DFT results

Q: What does PBE+D3(BJ) give for tetragonal AsB2Sb (P-4m2, tetragonal)?
A: The C33 is 228.0 GPa, the C44 is 123.2 GPa, the polycrystalline Poisson's ratio ν (Hill average) is 0.153, the empirically predicted hardness H_V is 15.79 GPa, the polycrystalline P-wave velocity is 6.645 km/s and the v_t (polycrystal) is 4.252 km/s.

Q: What does PBE+U give for orthorhombic O8Sn3Ti (Immm, orthorhombic) (-3% [100] uniaxial strain)?
A: The calculated energy band gap is 1.91 eV.

Q: What does PBE+D3(BJ) give for hexagonal MoS4V (P-6m2, hexagonal) (-1% [1-100] uniaxial strain)?
A: The calculated energy band gap is 0.00 eV.

Q: What does GW (G0W0 from LDA) give for wurtzite InP?
A: The calculated E_g (direct) is 1.314 eV.
Experiment gives InP (P63mc) a band gap of 1.42 eV (nanostructure, 300 K, photoluminescence).

Task: estimate the PBE result for tetragonal C2HfZr (P4/mmm, tetragonal).
Answer: incompressibility 229 GPa

Q: What does r2SCAN give for orthorhombic CaO6Ru2Sr (Imm2, orthorhombic) (+2% [100] uniaxial strain)?
A: The average DOS within approximately ±0.2 eV of the Fermi level is 0.276 states/eV per atom, the spin polarisation of the electronic states near the Fermi level is -99.75 % and the highest spin magnetic moment among all atomic sites is 1.456 μ_B.

Task: estimate the PBEsol result for trigonal MgO4Zn3 (P3m1, trigonal) (+0.5% biaxial strain parallel to (0001)).
Answer: calculated E_g (direct) 1.147 eV
When MgO4Zn3 (alloy, P63mc) is measured, the band gap is 3.83 eV (film, optical absorption).

Q: What does PBEsol give for rhombohedral N5Ti4V (R-3m, rhombohedral) (+2.25% equibiaxial strain in (11-20), other strain components zero)?
A: The average DOS within approximately ±0.2 eV of the Fermi level is 0.483 states/eV per atom, the energy relative to the unstrained structure is 19.94 meV atom⁻¹ and the average in-plane normal stress (+ tensile, − compressive) is 14.99 GPa.